Calculated properties

[linear response in PBEsol] Ac2Cu2I (P-6m2, No. 187): electron-phonon coupling λ = 0.40
[r²SCAN] Sm2OTeF2 (P6_3/m, No. 176): formation energy = -3.54 eV/atom
[HSE] SBrCl3 (Pc, No. 7): calculated band gap = 3.05 eV
[r²SCAN] rhombohedral LaGaO3: magnetic moment = 0.00 μB/atom
[Boltzmann equation in PET-MAD, on a structure that the potential relaxed and DFT didn't] LiCu2VS4 (P-42m, No. 111), temperature: 300: free path beyond which half of the heat is carried at 300 K by the Boltzmann equation in a learned potential = 52.8 nm
[r²SCAN] AlSbO4 (I4_1md, No. 109): magnetic moment = 0.00 μB/atom
[HSE] ZnSiAs2 (P-42c, No. 112): formation energy = -0.25 eV/atom [observed: ZnSiAs2 (I-42d): formation enthalpy = -92.9 kJ/mol]
[GGA-PBEsol] K2TaNbO6 (R3m) (remark: without LO-TO splitting): highest zone-center phonon = 901 cm-1
[r2SCAN+rVV10] Hf3V2Si3C (P6_3/mcm, No. 193): formation energy = -0.88 eV/atom
[HSE] Sr2PbO2(SO4) (Cmc2_1, No. 36): calculated least direct gap = 4.10 eV
[r2SCAN with spin-orbit coupling] Cs2AgSbCl6 double perovskite: spin splitting at the valence edge in r2SCAN = 0.000 meV, Rashba coefficient of the valence edge in r2SCAN = 0.00 eV Å, spin splitting at the conduction edge in r2SCAN = 0.000 meV, Rashba coefficient of the conduction edge in r2SCAN = 0.00 eV Å, valley splitting of the valence edge in r2SCAN = 0.000 meV
[anisotropic Eliashberg theory in r2SCAN] SrRh6SiSb3 (P-6m2, No. 187): superconducting temperature by anisotropic Eliashberg theory in r2SCAN = 0.0 K
[perturbation theory for the dielectric response (r2SCAN)] CsYTe2 (R-3m): electronic permittivity behind the polarons = 5.81
[r²SCAN] CaCr2Al20 (Fd-3m, No. 227) (remark: the magnetic order is undecided): largest atomic moment = 1.71 μB, magnetisation = 0.10 T, size of the spin polarisation at Fermi level = 10 %
[r²SCAN] ZrPtSn (Pnma, No. 62): formation energy = -0.81 eV/atom
[r²SCAN] Ba3SrN2F2 (Cm, No. 8): hydrostatic piezoelectric coefficient = 5.0 pC/N, largest piezoelectric shear coefficient = 110.9 pC/N, largest coupling of a shear thickness vibration = 27.1 %
[Boltzmann equation in r2SCAN+D4] NbOI2 (Pmn2_1, No. 31), temperature: 300: mean lattice thermal conductivity at 300 K by the Boltzmann equation in r2SCAN = 10.20 W/(m K)
[r²SCAN] LiAl2 (I4_1/amd, No. 141): magnetic moment = 0.00 μB/atom
[GGA-PBEsol] NbB2 (R-3m): rise of pressure for each kelvin at fixed volume and 300 K by PBEsol = 3.66 MPa/K
[r2SCAN+rVV10] SrCa2Sb2 (P-3m1, No. 164): density = 3.80 g/cm³, energy above competing phases = -13 meV/atom, cohesive energy = 3.64 eV/atom
[r2SCAN+rVV10] Pt2ZnAl3 (Pn-3m, No. 224): magnetic moment = 0.00 μB/atom
[HSE] HgAl2S4 (I-4): volume = 22.9 Å³/atom [observed: volume = 22.07 Å³/atom (diffraction)]
[linear response in PBEsol] Li3Al (Fm-3m): electron-phonon coupling λ = 0.51
[HSE] RbWCl6 (R-3, No. 148): calculated least direct gap = 1.23 eV
[r2SCAN+rVV10] AcOsN3 (Pm-3m, No. 221): volume = 12.5 Å³/atom
[r²SCAN] wolframite-type ScTaO4: density = 6.89 g/cm³, energy above competing phases = -72 meV/atom, cohesive energy = 7.35 eV/atom
[r²SCAN] WFeP (Pnma, No. 62): root-mean-square Fermi velocity = 1.66 10⁵ m/s
[r²SCAN] ZrSiSe (P4/nmm, No. 129): resistivity at 300 K of a square wire 8 nm wide in r2SCAN = 95.9 μΩ cm
[HSE] Pb3V2O8 (P21/c): calculated band gap = 4.12 eV
[the Bethe-Salpeter equation (on r2SCAN's bands)] SrSn2BrF5 (P4mm, No. 99): binding energy of the lowest singlet exciton by the Bethe-Salpeter equation = 0.255 eV, height of the first bright exciton above the lowest singlet = 0.000 meV, separation of the lowest singlet from the first that isn't dark = 0.000 meV, height of the lowest singlet exciton above the lowest triplet = 71.2 meV
[a learned potential, Reuss's bound at 300 K, on a structure that the potential relaxed and DFT didn't] Li4MoRh6Sb6 (Im-3m, No. 229): Reuss bulk modulus at 300 K by a learned potential = 115.6 GPa
[HSE06, of the electrons alone, at long wavelengths] Li2CuAlSb2 (P-4m2, No. 115): birefringence = 0.084, refractive index = 3.700